Compound; Space group; measured; Method; Remark; Result
PbLu3V4O16; I-4, No. 82; -; G0W0 with the Bethe-Salpeter equation (from r2SCAN); -; "calculated optical bandgap at the G0W0/BSE level 1.53 eV; calculated E_b of the optical-gap exciton 0.52 eV"
LiSi2N3; Cmc21, No. 36; band gap = 6.4 eV (powder); G0W0 with the Bethe-Salpeter equation (from r2SCAN); estimated for the indirect exciton, with the direct one at 7.24 eV; calculated optical bandgap at the G0W0/BSE level 6.79 eV
Al2(SeO3)3; P63/m, No. 176; -; G0W0 with the Bethe-Salpeter equation (from r2SCAN); -; "calculated optical bandgap at the G0W0/BSE level 6.45 eV; lowest direct exciton energy (G0W0+BSE) 6.46 eV; calculated E_b of the optical-gap exciton 1.26 eV"